Formula; Space group; System; Method; Remark; Result; experimental value
alpha-AuTi3; -; -; DFT (r2SCAN); -; E_f -0.3 eV atom⁻¹; -
TiPt2S2Se4; P3m1; Ti_Pt (q = 0) (next to 3 S and 3 Se), 36-atom cell; rev-vdW-DF2; -; electronic density of states near the Fermi level (within about 0.4 eV) 0.345 states/eV per atom; -
orthorhombic perovskite calcium ruthenium trioxide; -; -; DFT (r2SCAN); -; "electronic density of states near the Fermi level (within about 0.4 eV) 0.313 states/eV per atom; spin polarization P close to the Fermi level -88.30 %; maximum local spin moment 1.123 μB"; -
AlB2P2As; P3m1; (11-20) surface, 8.3 Å film; DFT (PBEsol); -; IP 4.8 eV; -
SnPbSe2; P4/mmm; -; AM05; -; volume 28 Å³ per atom; -
Ti4CN3; Cmmm; V_N (q = 0) (site 2 of 2), 32-atom cell; DFT (r2SCAN); -; electronic density of states near the Fermi level (within about 0.4 eV) 0.351 states/eV per atom; -
silica; P6322; V_O (q = 0) (site 2 of 2), 36-atom cell, O-rich; SevenNet-0+D3(BJ) (machine-learned potential); doubtful: the cell's symmetry or starting geometry may have kept it from a lower structure; ΔE_f 5.5 eV; -
In2AlSb3(11-20); P3m1; 6.7 Å film; DFT (PBE); -; EA 4.6 eV; -
tin monoxide; Pmn21; 2D form, 4 layers; DFT-LDA; -; calculated energy gap 1.4 eV; SnO (P4/nmm): optical gap 4.2 eV (nanostructure, 1 layer, electron energy-loss onset)
Ge4S3Se5(100); C2; 5.1 Å film; DFT (PBE); -; E_surf 0.3 J m-2; -
CsO3Cl(100); Pmn21; 9.8 Å film; DFT (PBE); -; IP 6.3 eV; -
MgMnS2; Pm; -; DFT (PBE); -; maximum local spin moment 4.181 μB; -
TiVCo4Sn2; P4/mmm; -; DFT (PBEsol); -; "ρ 8.932 g/cm³; average nearest-neighbor distance 2.580 angstrom; average distance from V to its 8 nearest neighbors 2.575 angstrom; average distance from Ti to its 8 nearest neighbors 2.594 angstrom"; -
AuBiTe4(100); P2/m; 5.9 Å film; DFT (PBE); -; calculated energy gap 0.0 eV; -
Al3AsSb2; P3m1; neutral Al vacancy (site 4 of 6), 36-atom cell; DFT (PBE); doubtful; "total spin magnetic moment of the cell 0.000 μB; maximum local spin moment 0.000 μB"; -
AgZn2InSe4; Fmm2; -; PET-MAD-S 1.6 (machine-learned potential); -; volume 25 Å³ per atom; -
AgCuBr2; P3m1; -; DFT (PBE); -; "stiffness matrix element C13 28.29 GPa; stiffness matrix element C33 58.83 GPa; stiffness matrix element C44 5.33 GPa; Poisson's ratio (Voigt–Reuss–Hill average) 0.404; polycrystalline longitudinal sound velocity 2.873 km s⁻¹; transverse elastic wave velocity in the polycrystal 1.153 km s⁻¹"; -
SnSSe; Pm; 2D form, 2 layers; DFT-LDA; -; cleaving energy 0.2 J m-2; -
LuNiP; F-43m; V_P (q = 0), 24-atom cell, from the pure elements; MACE-MPA-0 (machine-learned potential); -; ΔE_f 4.3 eV; -
Pd3Cu3In2; Pmm2; Au_Cu (site 3 of 3), 16.7% Au; DFT (r2SCAN); -; electronic density of states near the Fermi level (within about 0.4 eV) 0.306 states/eV per atom; -
Fe2SeTe; P-6m2; -; PET-OMat-S (machine-learned potential); -; volume 18 Å³ per atom; -
InGaAsSb; R3m; -; PET-OMat-S (machine-learned potential); -; E_f -0.1 eV atom⁻¹; -
Ni2GeSi; Pmc21; -; DFT (PBE); doubtful: it includes the strain energy of another functional's geometry; E_f -0.3 eV atom⁻¹; -
KLaTi2O6(100); I-42m; 10.9 Å film; DFT (PBEsol); -; "average nearest-neighbor distance 1.989 angstrom; distance between the top and bottom atomic planes of the slab 10.25 angstrom; smallest interatomic separation 1.767 angstrom"; -